Calculated properties

HfZrO4 (P21) by GGA-PBE → formation energy -3.46 eV/atom
BaHgPb (C2/m) by r2SCAN+rVV10 (remark: doubtful: it includes the strain energy of another functional's geometry) → formation energy -0.64 eV/atom
ordered MgSi<sub>0.5</sub>Ge<sub>0.5</sub>O<sub>3</sub> (Cm) by r²SCAN (remark: doubtful: it includes the strain energy of another functional's geometry) → formation energy -2.72 eV/atom
TaMo3S6Se2 (Pm) by DFT-LDA (remark: doubtful: it includes the strain energy of another functional's geometry) → formation energy -1.02 eV/atom
NiAs-type SnIr (P6<sub>3</sub>/mmc) by SevenNet-0 (machine-learned potential) → formation energy -0.24 eV/atom
WMoIrCo5 (Amm2) by r²SCAN → formation energy 0.00 eV/atom
Sn<sub>5</sub>CdO<sub>6</sub> (Pmm2), two-dimensional (2D) nanosheet, layer number N = 1 by r2SCAN+D3(BJ) → formation energy -1.20 eV/atom
ordered W<sub>0.8</sub>Mo<sub>0.2</sub>S<sub>2</sub> (Cm), two-dimensional (2D) nanosheet, layer number N = 1 by PBE+D3(BJ) → formation energy -0.87 eV/atom
Ga5As4Sb (R3m) by PET-MAD-S 1.6+D3(BJ) (machine-learned potential) → formation energy -0.38 eV/atom
AlInScN<sub>3</sub> (P3m1) by GGA-PBE (remark: doubtful: it includes the strain energy of another functional's geometry) → formation energy -0.82 eV/atom
Al<sub>4</sub>TaTi (Amm2) by PET-OMAD-S (machine-learned potential) → formation energy -0.35 eV/atom
Pb4S2SeTe (P2/m) by GGA-PBE → formation energy -0.50 eV/atom
SnSi<sub>2</sub>S<sub>6</sub> (C2) by GGA-PBEsol → formation energy -0.48 eV/atom
BiBr<sub>3</sub> (C2/m) by PBE+D3(BJ) → formation energy -0.98 eV/atom [expt.: BiBr3 (P21/c): formation enthalpy = -276 kJ/mol (at 298 K)]
TiPI (P3m1), two-dimensional (2D) nanosheet, layer number N = 1 by PBE+D3(BJ) → formation energy -0.59 eV/atom
LaLi<sub>3</sub>CSe (P3m1) by AM05 (remark: doubtful: it includes the strain energy of another functional's geometry) → formation energy -0.56 eV/atom